Q: What does PBEsol give for Cs2AgSbCl6 double perovskite ((110) in-plane biaxial strain of +1%) (remark: without LO-TO splitting)?
A: The top zone-centre optical mode is 265 cm-1.
Experimentally, unstrained Cs2AgSbCl6 (Fm-3m) has a highest zone-centre phonon of 288 cm⁻¹ (powder, Raman).